## Heusler Fe₂MnSi
OFR2 results
formation energy: -0.3 eV per atom

## MoSi2-type Hf₂Cu
PET-MAD (a learned potential that was trained on r2SCAN), at its own relaxed structure and not DFT's results
formation energy: -0.1 eV per atom

## MgNb₂O₆ in Pbcn, #60
GGA-PBEsol results
formation energy: -2.8 eV per atom
measured: formation enthalpy -2576 kJ/mol (powder, DSC heat of reaction of MgO with Nb2O5)

## CsYZnSe3 in Cmcm
r2SCAN0 results
formation energy: -1.8 eV per atom

## gamma-CuI
rev-vdW-DF2 results
formation energy: -0.1 eV per atom
measured: formation enthalpy -67.8 kJ/mol, or -0.351 eV/atom (marshite, 298 K)

## CaSnO₃ in Pnma, #62
HSE results
formation energy: -2.3 eV per atom

## FeSO₄ in Pnma, #62
r²SCAN results
formation energy: -1.4 eV per atom
measured: FeSO4 (phase not stated): formation enthalpy -928.4 kJ/mol, or -1.604 eV/atom (298 K)

## Zr₂SnC MAX phase
GGA-PBEsol results
formation energy: -0.9 eV per atom

## B20 ReSi
HSE results
formation energy: -0.4 eV per atom
measured: formation enthalpy -52.7 kJ/mol (298 K)

## ZrI₃ in Pmmn, #59
r2SCAN0 results
formation energy: -1.2 eV per atom
measured: ZrI3 (phase not stated): formation enthalpy -397.48 kJ/mol (298 K)

## Cs₂Sb in Pnma, #62
vdW-DF-cx results
formation energy: -0.5 eV per atom

## A15 Nb₃Ge
GGA-PBEsol results
formation energy: -0.3 eV per atom

## hexagonal LiIO₃
PBE+D3 results
formation energy: -1.0 eV per atom
measured: formation enthalpy -1.04 eV/atom (298 K)

## ErPt2 in Fd-3m
BLYP results
formation energy: -1.1 eV per atom
measured: formation enthalpy -323.3 kJ/mol (powder, direct synthesis calorimetry)

## BaMn₂P₂ in I4/mmm, #139
r²SCAN results
formation energy: -1.0 eV per atom

## double perovskite Ba₂MgWO₆
vdW-DF2 results
formation energy: -3.1 eV per atom